Calculated properties

According to r²SCAN+D3(BJ), N substituting for O in FrNbOBr4 (C2) (1 in 5) has a total spin moment m_s of the cell of 1 Bohr magnetons and a largest single-site spin moment (m_max) of 0.480 Bohr magnetons.
At the GGA-PBEsol level, the (010) AgInSeTe surface (Cc) (8.8 Å slab) shows an electron affinity of 4.3 eV.
According to HSE, the point defect Zn_Mg (site 2 of 2) in β-MgMoO₄ (sublattice concentration 1/4) has a calculated largest gap near E_F of 5.058 eV and a calculated occupied-unoccupied gap of 5.058 eV. In experiments on MgMoO4 (C2/m), the optical gap is 4.97 eV (the energy at which the edge's Urbach tails converge, from 100 to 500 K, by optical absorption, on a single crystal).
At the r²SCAN+rVV10 level, the (110) SrCa₂Zn₃ surface (P4/mmm) (7.8 Å slab) shows a work function of 3.1 eV.
At the GGA-PBEsol level, the (100) CrCo₅ surface (C2/m) (7.3 Å slab) (remark: doubtful) shows a work function of 4.7 eV.
According to r²SCAN, the (10-10) surface of CaCu2Ge (P63/mmc) (7.1 Å film) has an E_surf of 1.3 J/m².
At the DD-r²SCANH level, K₆Cd₆OCl₁₇ (C2) shows a calculated occupied-unoccupied gap of 4.465 eV and a largest single-site spin moment (m_max) of 0.909 Bohr magnetons.
According to r²SCAN, the (0001) surface of Cu5Al2 (R-3m) (14.3 Å film) has an E_surf of 1.6 J/m².
According to TM, the (001) surface of Ba2SnTe3 (C2/c) (18.1 Å film) (remark: doubtful: it includes the strain energy of another functional's geometry) has an E_surf of 0.4 J/m².
At the EV93 level, Ag₃Te (I4/mmm) shows a density of states N(E) averaged over approximately E_F ± 0.2 eV of 0.161 states/eV per atom.
At the r²SCAN+SOC level, the (110) surface of Ru4Ir5 (I4/mmm) (11.4 Å film) shows a work function of 5.3 eV.
At the r²SCAN level, the (11-20) surface of YNi2CuGa4 (R-3m) (10.1 Å film) shows a work function of 4.3 eV.
According to GGA-PBEsol, the (10-11) surface of WRh3 (P63/mmc) (12.7 Å film) has a work function of 4.7 eV.
According to DD-r²SCANH, the point defect Sb_P in HgAsP (P3m1) (sublattice concentration 1/9) has a calculated largest gap near E_F of 0.544 eV and a calculated occupied-unoccupied gap of 0.544 eV.
According to r²SCAN+D3(BJ)-ATM, the neutral point defect Al_Ga in YPt₄GaAl₂ (R-3m) (vs. pure elements, 32 atoms/cell) (remark: doubtful: it includes the strain energy of another functional's geometry) has a defect formation energy of -1.0 eV.
According to r²SCAN, BiSbSe₃ (Cm) (remark: doubtful: it includes the strain energy of another functional's geometry) has a mixing energy relative to Bi₂Se₃ and Sb₂Se₃ in the P-3m1 structure of -2.525 meV atom⁻¹.